Simulation summary

r2SCAN+rVV10 predicts that B₆O₃N₄ in P6₃/m, #176 (remark: no self-trapped carrier was found) has a hole self-trapping energy of 0.00 eV.
r2SCAN meta-GGA predicts that HfY₂N₃ in Immm, #71 has a bulk modulus of 203 GPa.
r2SCAN meta-GGA predicts that hexagonal yttrium sulfofluoride has a formation energy of -3.32 eV atom⁻¹.
HSE06+D3 gives ordered Cd₀.₅Zn₀.₅Se in P4̄m2, #115 a calculated direct gap Eg^dir of 1.91 eV, a calculated fundamental gap including spin–orbit effects of 1.77 eV, a density of 5.62 g cm⁻³ and an E_compound − E_competing phases of 13 meV atom⁻¹. Measurements on Cd0.5Zn0.5Se (alloy, F-43m) find a band gap of 2.1 eV (experimental value quoted from Adachi's 2009 compilation).
r2SCAN+rVV10 predicts that the (10-11) surface of Nb5Ge3C in P63/mcm has a γ_surf of 2.43 J/m².
DFT (PBEsol) predicts that SnInPt₂NiHf₃Sb in Imm2, #44 has a calculated direct gap Eg^dir of 0.68 eV and a calculated fundamental gap including spin–orbit effects of 0.40 eV.
r2SCAN meta-GGA predicts that KAcMnWO6 in R3 has a formation energy of -2.68 eV atom⁻¹.
r2SCAN meta-GGA gives Nb₅Ge₃ in P4mm, #99 (remark: the magnetic order is undecided) a site magnetic moment (max.) of 0.09 Bohr magnetons, a magnetisation μ0M of 0.02 T, a magnitude of the spin polarisation P at the Fermi energy of 27 % and an energy by which FM order is favored over the best competing order of 2 meV per magnetic atom.
an estimate of Ce³⁺'s light (PBEsol ΔSCF and a learned potential's force constants) predicts that Lu₂CaO₄ in Pnma, #62 has an estimated ΔE_Stokes(Ce³⁺) of 0.44 eV and an est. emission FWHM per band (Ce³⁺ doublet, 300 K) of 261 meV.
r2SCAN meta-GGA gives Au₃AgPd₄Ni₂ in C2/m, #12 a density of 13.59 g cm⁻³, an E_compound − E_competing phases of 34 meV atom⁻¹, an E_coh of 3.94 eV atom⁻¹ and a D(EF) of 0.45 per eV per atom.
HSE06 hybrid DFT predicts that HfTiO4 in P21212 has a cell volume per atom of 11.2 Å³ per atom.
the study of adsorption in HSE06 (starting from r2SCAN's structures) gives In₂Ni₃Sb (0001) in P3̄m1, #164 a hybrid-DFT (HSE06) adsorption energy for *H of -0.61 eV, a hybrid-DFT (HSE06) adsorption energy for *S of -1.03 eV and a hydrogen adsorption energy minus sulfur adsorption energy with the HSE06 hybrid functional of 0.43 eV.
r2SCAN meta-GGA predicts that LaTh in P4/mmm has a bulk modulus of 36 GPa.
r2SCAN meta-GGA gives Bi2Zr6O15 in P-1 a cell volume per atom of 13.1 Å³ per atom.
r2SCAN meta-GGA gives Pd₂Ca₅Ge in I4/mcm, #140 (remark: the magnetic order is undecided) a site magnetic moment (max.) of 0.05 Bohr magnetons, a magnetisation μ0M of 0.03 T and a magnitude of the spin polarisation P at the Fermi energy of 22 %.
r2SCAN meta-GGA gives Y₃O₄ in Cmcm, #63 a magnetic moment per atom of 0.00 μB per atom.